crystal	symmetry	system	theory	result	experimental value
Cr4Se3S3	Cmc2_1, no. 36	-	DFT-HSE06	computed VBM–CBM gap 0.89 eV	-
Nb3Zn intermetallic	Pm-3n, no. 223	-	DFT-r2SCAN	magnetic moment per atom 0.00 Bohr magnetons per atom	-
HfZrTi2Mn8	P3m1	-	DFT-r2SCAN	density 7.29 g/cm³; ΔE vs. competing phases 3 meV atom⁻¹; cohesive energy Ec 4.09 eV per atom; DOS at EF 0.54 per eV per atom	-
silver aluminate (AgAlO2)	I-42d, no. 122	-	DFT-r2SCAN	computed VBM–CBM gap 1.17 eV	AgAlO2 (Pna21): band gap = 2.95 eV (powder)
actinium ruthenium oxide AcRuO3	Pm-3m, no. 221	bands: r2scan, kelvin: 600	r2SCAN+DMFT on the frontier bands at 600 K, paramagnetic	computed electronic gap of the paramagnetic phase from dynamical mean-field theory applied to the frontier bands 0.0 eV; long-time local moment mz (frontier-band DMFT, PM phase) 0.6 Bohr magnetons	-
strontium gold sulfide SrAu4S3	I4/m, no. 87	-	DFT-r2SCAN	magnetic moment per atom 0.00 Bohr magnetons per atom	-
La5CoGa2 intermetallic	Pbam, no. 55	-	DFT-r2SCAN	enthalpy of formation -0.37 eV per atom	-
magnesium zirconium oxide MgZr2O5	C2/m, no. 12	-	DFT-HSE06	computed VBM–CBM gap 4.99 eV	-
vanadium chromium germanide VCrGe2	P2_1/m, no. 11	-	DFT-r2SCAN	magnetic moment per atom 0.00 Bohr magnetons per atom	-
NaLiLu2(NO3)8	P1, no. 1	-	GW (G0W0 from r2SCAN)	computed VBM–CBM gap 7.98 eV	-
bismuth indium tungsten selenide BiInWSe5	P1, no. 1	-	r2SCAN+rVV10	density 7.32 g/cm³; ΔE vs. competing phases 85 meV atom⁻¹; cohesive energy Ec 3.88 eV per atom	-
Sr5GeP2	Pna2_1, no. 33	-	DFT-r2SCAN	density 3.75 g/cm³; ΔE vs. competing phases 27 meV atom⁻¹; cohesive energy Ec 3.46 eV per atom	-